tetragonal perovskite BTO by GGA-PBEsol → unit-cell parameter a 3.959 Å, c lattice constant 4.037 Å [experiment: a = 3.995, c = 4.033 Å (tetragonal perovskite, powder, XRD Rietveld refinement)]
ordered Sn0.5Ge0.5Se2 (P-3m1, #164) by PBE+D3(BJ) → unit-cell parameter a 3.730 Å, c lattice constant 11.75 Å
Ba2PtH6 (Cmce) by GGA-PBEsol → unit-cell parameter a 14.38 Å, unit-cell parameter b 5.879 Å, c lattice constant 5.880 Å, crystallographic density D_x 6.359 g/cc, avg. NN distance r_NN 2.085 Å, minimum atomic pair distance r_min 1.663 Å
B-tantala (C2/c, #15) by r²SCAN → unit-cell parameter a 12.85 Å, unit-cell parameter b 4.873 Å, c lattice constant 5.542 Å, lattice angle β of the conventional cell 103.8 degrees [experiment: a = 12.785, b = 4.854, c = 5.528 Å (X-ray powder diffraction, on the paper's own axes)]
W3MoSe8 (Pmm2), P substituting for Se (site 3 of 4), 1 in 16 by PBE+D3(BJ) → unit-cell parameter a 3.284 Å, unit-cell parameter b 12.58 Å, c lattice constant 5.688 Å, average distance from the dopant site to its 3 nearest neighbors 2.411 Å, volume change per atom -1.327 %
ordered Hf0.5Zr0.5O2 (P2_1/m, #11) by GGA-PBEsol → unit-cell parameter a 6.277 Å, unit-cell parameter b 3.576 Å, c lattice constant 6.278 Å, crystallographic density D_x 8.402 g/cc, avg. NN distance r_NN 2.069 Å, lattice angle β of the conventional cell 110.6 degrees
NiAs-type IrSn by GGA-PBEsol → unit-cell parameter a 3.984 Å, c lattice constant 5.592 Å, crystallographic density D_x 13.43 g/cc, avg. NN distance r_NN 2.692 Å, minimum atomic pair distance r_min 2.692 Å [experiment: a = 3.988, c = 5.567 Å (NiAs type, 298 K)]
zinc metavanadate (ZnV2O6) (C2, #5), Hf atom occupying a vanadium lattice site, 1/8 substitution by GGA-PBE → unit-cell parameter a 10.35 Å, unit-cell parameter b 3.681 Å, c lattice constant 6.960 Å, average distance from the dopant site to its 2 nearest neighbors 1.943 Å, volume change per atom 2.879 %
Ga3Te2Se (Cm, #8) by PBE+D3(BJ) → unit-cell parameter a 16.87 Å, unit-cell parameter b 4.009 Å, c lattice constant 10.24 Å, lattice angle β of the conventional cell 103.6 degrees
rock-salt ScN (Fm-3m) by GGA-PBE → unit-cell parameter a 4.510 Å, crystallographic density D_x 4.269 g/cc, avg. NN distance r_NN 2.255 Å, avg. distance from Sc to its 6 NNs 2.255 Å [experiment: a = 4.5 Å (rock salt), density 4.21 g/cm³ (B1)]
ordered Ta0.5Nb0.5VO5 (Pm, #6) by r²SCAN → unit-cell parameter a 3.975 Å, unit-cell parameter b 3.713 Å, c lattice constant 12.35 Å, lattice angle β of the conventional cell 90.02 degrees
Y3Sc3InN7 (R3m) by GGA-PBEsol → unit-cell parameter a 3.310 Å, c lattice constant 56.08 Å